Experimentally, Cs3Sb (Fm-3m) has a band gap of 1.6 eV (DO3) and a density of 4.4 g/cm³ (cubic). Experimentally, Cs3Sb (alloy, Fd-3m) has a band gap of 1.6 eV (300 K).
Task: estimate the HSE06+D3 result for cubic tricesium antimonide in Fm-3m.
Answer: theoretical least direct gap 1.76 eV, theoretical band gap with spin-orbit coupling 1.46 eV, density 4.87 g/cm³ and energy above competing phases 7 meV/atom

Task: estimate the HSE06 result for Na3Li8CuAl12O24 in P1.
Answer: theoretical least direct gap 3.64 eV, density 2.89 g/cm³ and energy above competing phases 22 meV/atom

Q: What does HSE06 give for ZnAl2SiAs4 in I-4?
A: The theoretical least direct gap is 1.82 eV, the theoretical band gap with spin-orbit coupling is 1.72 eV, the density is 4.16 g/cm³ and the energy above competing phases is 17 meV/atom.

Task: estimate the HSE06 result for Ca10(O2)(PO4)6 in P-3.
Answer: theoretical least direct gap 5.09 eV, density 3.18 g/cm³ and energy above competing phases -17 meV/atom